Calculated properties

HfSnGeS4 (space group Pnma, orthorhombic) was studied in r2SCAN+rVV10, where its compression modulus equals 38 GPa.

Within vdW-DF-cx, 1T-GeS2 is found to have a volume of 19.5 A^3/atom. As measured, GeS2 (I-42d) has a volume of 22.88 Å³/atom (diffraction).

K2NaSbSeS3 (space group P2_1, monoclinic) was studied in DD-r2SCANH with spin-orbit coupling, where its Eg^dir − Eg (DD-r2SCANH) equals 0.00 eV.

Ba2BiSb2 (space group Immm) was studied in r2SCAN+rVV10, where its volume equals 36.6 A^3/atom. Experimentally, it has a volume of 36.55 Å³/atom (293 K, diffraction).